PtSSe (P3m1, trigonal) by PBE+D3(BJ) → unit-cell edge length a 3.676 angstrom, lattice constant c 18.86 angstrom, volumetric mass density 9.213 g/cc, mean distance to the closest neighbouring atom 2.456 angstrom, min. S–1NN distance 2.419 angstrom, first-shell S bond distance (max.) 2.428 angstrom
osbornite (titanium nitride), -1% uniaxial strain along [110] by r²SCAN → volume 9.5 Å^3/atom; vs measured: unstrained TiN (Fm-3m): volume = 9.51 Å³/atom (diffraction)